r²SCAN gives BSO$_{4}$F [Cc] a formation energy of -1.87 eV/atom.
HSE06 predicts that Li$_{2}$CrN$_{2}$ [Ibam] has a computed band gap of 1.69 eV.
r²SCAN predicts that (H3O)Cs3(SO4)2·H2O [P1] has a density of 3.27 g/cm³, an energy above competing phases of 17 meV/atom and a cohesive energy of 4.00 eV/atom.
r²SCAN predicts that Fe$_{11}$Si$_{5}$ [Pm-3m] has a volume of 10.6 Å³/atom.
optB86b-vdW predicts that BiZnO$_{2}$Br [P4mm] has a volume of 19.1 Å³/atom.
r2SCAN+rVV10 gives Bi$_{2}$TeSe [P3m1] a formation energy of -0.30 eV/atom.
r²SCAN predicts that RhAuCd$_{2}$H$_{2}$ [P4/mmm] has a bulk modulus of 116 GPa.
r2SCANh predicts that Ag$_{2}$MnTe$_{2}$ [Cc] has a density of 6.35 g/cm³.
r2SCAN+rVV10 predicts that rubidium potassium mercury fluoride (RbK2HgF5) [C2/c] has a formation energy of -2.49 eV/atom.
r²SCAN predicts that Ca4Ru8B7 [Pm] (no spin) has a formation energy of -0.30 eV/atom.
HSE06 gives rubidium lutetium double phosphate [P-3m1] a computed least direct gap of 6.72 eV.
r²SCAN gives MgCu$_{3}$Au$_{6}$ [P4/mmm] a shear modulus of 26 GPa and a Young's modulus of 73 GPa.
r2SCAN+rVV10 gives K2SnBr6 [P4/mnc] a volume of 31.8 Å³/atom.
r²SCAN predicts that AlTaP$_{2}$N$_{6}$ [C2/c] has a magnetic moment of 0.00 μB/atom.
PBE gives Nb$_{4}$Ni$_{5}$Ga$_{4}$ [P-43m] a formation energy of -0.33 eV/atom.
r²SCAN gives Pr$_{2}$NiCoO$_{6}$ [R-3] a bulk modulus of 189 GPa.
an optimally tuned hybrid (PBE-based, with a spin-orbit correction) predicts that MgAl$_{2}$GeO$_{6}$ [R3] has a computed excess of the least direct gap over the band gap, by the optimally tuned hybrid of 0.03 eV.
r2SCAN+rVV10 gives NaTlSi$_{2}$O$_{4}$(OH)$_{4}$ [P1] a magnetic moment of 0.00 μB/atom.
PBE+U predicts that pyrolusite (manganese dioxide) has a largest atomic moment of 2.62 μB, a magnetisation of 0.00 T and a lead of parallel spins over the best other order of -11 meV per magnetic atom. Experimentally, it has an ordered moment of 2.34 μB (for Mn).
PBE predicts that VCrB$_{3}$ [Cmcm] has a formation energy of -0.66 eV/atom.
r²SCAN gives FrBaBiO$_{4}$ [I4mm] a computed least direct gap of 1.70 eV.
r2SCAN+U gives Cs2Mn3Br8 [P-3m1] a density of 3.37 g/cm³ and an energy above competing phases of 123 meV/atom.
a learned potential, at 300 K with vibrations, on a structure that the potential relaxed and DFT didn't gives K$_{4}$Li$_{3}$As$_{7}$Te$_{7}$O$_{42}$ [P3] a volume at 300 K with vibrations by a learned potential of 13.96 Å³ per atom.
r²SCAN predicts that MgZr$_{2}$In$_{7}$ [P4/m] has a bulk modulus of 74 GPa.
r²SCAN gives LaNiZn$_{4}$ [P-6m2] a shear modulus of 41.9 GPa and a Young's modulus of 109 GPa.
r2SCAN+U gives PbFeF$_{7}$ [Cmcm] a formation energy of -2.28 eV/atom.
r2SCAN+rVV10 with independent particles and HSE06's gap, where absorption reaches 1 per μm predicts that Li3GaP2 [Cmce] (gap: HSE06, wavelength: 589, thickness: 500) (remark: 0.62 eV above the gap) has a photon energy at which absorption reaches 1 per μm of 2.57 eV.
r2SCAN+U predicts that zircon-type ErCrO$_{4}$ (remark: 4f moments left out) has a magnetic moment of 0.17 μB/atom.
r²SCAN predicts that Gd$_{7}$Pt$_{6}$Bi$_{7}$ [R3] has a largest atomic moment of 7.06 μB, a magnetisation of 0.15 T, a size of the spin polarisation at Fermi level of 15 % and a lead of parallel spins over the best other order of -7 meV per magnetic atom.
PBE predicts that calcium selenite [Pnma] has a formation energy of -1.87 eV/atom.
r2SCAN+rVV10 gives Rb$_{3}$VO$_{3}$Se [R3c] a computed least direct gap of 3.33 eV.
r2SCAN+rVV10 gives HgPt$_{2}$I$_{6}$ [P-1] a density of 7.09 g/cm³, an energy above competing phases of 57 meV/atom and a cohesive energy of 2.58 eV/atom.